Calculated properties

1. Al3IrNb2, (10-10)-oriented film, ≈9-Å-thick layer, indices in the ordered crystal's lattice basis: DFT (PBEsol) lattice constant a 5.161 Å, lattice constant b 7.942 Å, mean distance to the nearest neighbour 2.594 Å, height between the outermost atoms 7.635 Å
2. Ta2NbSi2 [P4/mbm], W substituting for Nb, 1 in 6: r2SCAN meta-GGA lattice constant a 6.672 Å, lattice constant c 3.513 Å, mean distance from the doped site to its 4 nearest neighbours 2.593 Å, change in volume per atom -0.614 %
3. MoCr, (110) film, about 10 Å thick: DFT (PBEsol) lattice constant a 2.984 Å, lattice constant b 4.219 Å, mean distance to the nearest neighbour 2.518 Å, height between the outermost atoms 8.404 Å
4. AgIn3P2Se2 [P-4m2, no. 115], Tl-for-In substitution (Tl(In)) (next to 4 P), 1-in-12 replacement: r2SCAN meta-GGA lattice constant a 4.203 Å, lattice constant c 12.23 Å, mean distance from the doped site to its 4 nearest neighbours 2.609 Å, change in volume per atom 0.443 %
5. low-temperature orthorhombic CNNa [Pmmn, no. 59]: HSE06 hybrid DFT lattice constant a 3.638 Å, lattice constant b 5.502 Å, lattice constant c 4.855 Å, density 1.675 g/cm³, mean distance to the nearest neighbour 1.606 Å, shortest distance between two atoms 1.164 Å [measured: a = 3.63 Å (neutron diffraction, on the paper's own axes); CNNa (cubic, Fm-3m): density = 1.6 g/cm³]
6. B27 SiTi, Pt-for-Si substitution (Pt(Si)), 1-in-16 replacement: r2SCAN meta-GGA lattice constant a 6.553 Å, lattice constant b 3.649 Å, lattice constant c 5.006 Å, mean distance from the doped site to its 9 nearest neighbours 2.612 Å, change in volume per atom 1.508 %
7. Ba3In2O6 [I4/mmm, no. 139], Cs-for-Ba substitution (Cs(Ba)) (22-fold site), 1-in-9 replacement: r2SCAN meta-GGA lattice constant a 4.187 Å, lattice constant c 22.07 Å, mean distance from the doped site to its nearest neighbour 2.720 Å, change in volume per atom 1.212 %
8. F3Ir [R-3c, no. 167]: HSE06 hybrid DFT lattice constant a 5.016 Å, lattice constant c 13.70 Å, density 8.316 g/cm³, mean distance to the nearest neighbour 2.004 Å, shortest distance between two atoms 2.004 Å [measured: a = 4.93, c = 13.83 Å (VF3 type)]
9. NZr2 [I4_1/amd, no. 141], O-for-N substitution (O(N)), 1-in-10 replacement: r2SCAN meta-GGA lattice constant a 4.524 Å, lattice constant c 9.600 Å, mean distance from the doped site to its 6 nearest neighbours 2.277 Å, change in volume per atom -0.241 %
10. Ta4MoSSe9 [Cm]: r2SCAN+D3(BJ) lattice constant a 5.899 Å, lattice constant b 3.406 Å, lattice constant c 32.04 Å
11. eta-AuSn4 [Ccce, no. 68]: r2SCAN meta-GGA lattice constant a 6.589 Å, lattice constant b 11.92 Å, lattice constant c 6.489 Å, density 8.755 g/cm³, mean distance to the nearest neighbour 2.894 Å, mean distance from Au to its 8 nearest neighbours 2.898 Å [measured: a = 6.547, b = 11.757, c = 6.496 Å (X-ray diffraction, on the paper's own axes); AuSn4 (Aea2): density = 8.931 g/cm³ (297.8 K, specific gravity of alloy at this composition)]
12. MgO4V2 [R3m, no. 160], Al-for-Mg substitution (Al(Mg)) (4-fold site), 1-in-4 replacement: r2SCAN meta-GGA lattice constant a 5.856 Å, lattice constant c 14.71 Å, mean distance from the doped site to its 4 nearest neighbours 1.798 Å, change in volume per atom -1.119 %